| crystal | symmetry | case | method | remark | result | experimental value |
|---|---|---|---|---|---|---|
| Pd3Co5 | R3m | - | r2SCAN+rVV10 | - | average DOS within approximately ±0.2 eV of the Fermi level 0.841 states/eV per atom; degree of spin polarisation around EF -66.67 %; largest single-site spin moment (m_max) 2.162 Bohr magnetons | - |
| Hf2IrRhFe2Ga2 | P-4m2 | - | GGA-PBEsol | - | average DOS within approximately ±0.2 eV of the Fermi level 0.154 states/eV per atom | - |
| Co5Ga4Al | P4/mmm | - | HSE12s+SOC | doubtful: the cells may be in different spin or electronic states, so their differences needn't come from the stated change | average DOS within approximately ±0.2 eV of the Fermi level 0.258 states/eV per atom | - |
| PdNbTaTe6 | Cm | - | DFT-LDA | - | average DOS within approximately ±0.2 eV of the Fermi level 0.304 states/eV per atom | - |
| gamma′-AlNi3 | - | -1% biaxial strain parallel to (001) | OFR2 | - | average DOS within approximately ±0.2 eV of the Fermi level 0.713 states/eV per atom; mean carrier speed at the Fermi energy 2.732 10⁵ m/s; degree of spin polarisation around EF -54.55 %; largest single-site spin moment (m_max) 0.284 Bohr magnetons | unstrained AlNi3 (cubic Cu3Au type (L1_2), Pm-3m): ordered moment = 0.075 μB (for Ni, magnetisation) |
| Ni3LuSi2 | P6/mmm | - | r2SCAN+rVV10 | - | average DOS within approximately ±0.2 eV of the Fermi level 0.610 states/eV per atom | - |
| CoTi | Pm-3m | +1% biaxial strain parallel to (110) | r2SCAN meta-GGA | - | average DOS within approximately ±0.2 eV of the Fermi level 0.577 states/eV per atom; mean carrier speed at the Fermi energy 4.292 10⁵ m/s; degree of spin polarisation around EF 67.91 %; largest single-site spin moment (m_max) 1.430 Bohr magnetons | - |
| Al2Co4TiTa | P4/mmm | - | OFR2 | - | average DOS within approximately ±0.2 eV of the Fermi level 0.379 states/eV per atom; degree of spin polarisation around EF 99.95 %; largest single-site spin moment (m_max) 0.859 Bohr magnetons | - |
| RuAl2 | Fm-3m | on the lattice of PtAl2 | HSE06 hybrid DFT | - | average DOS within approximately ±0.2 eV of the Fermi level 0.351 states/eV per atom; mean carrier speed at the Fermi energy 9.370 10⁵ m/s | - |
| MoCdF6 | R-3 | with the lattice vectors of ZnMoF6 | GGA-PBEsol | - | average DOS within approximately ±0.2 eV of the Fermi level 0.887 states/eV per atom; degree of spin polarisation around EF 100 %; largest single-site spin moment (m_max) 1.646 Bohr magnetons | - |
| Pd2SSe | P-4m2 | - | DFT-LDA | - | average DOS within approximately ±0.2 eV of the Fermi level 0.325 states/eV per atom; mean carrier speed at the Fermi energy 2.116 10⁵ m/s | - |
| AlAgY | P63/mmc | with the lattice vectors of YZnAl | BEEF-vdW | - | average DOS within approximately ±0.2 eV of the Fermi level 0.703 states/eV per atom | - |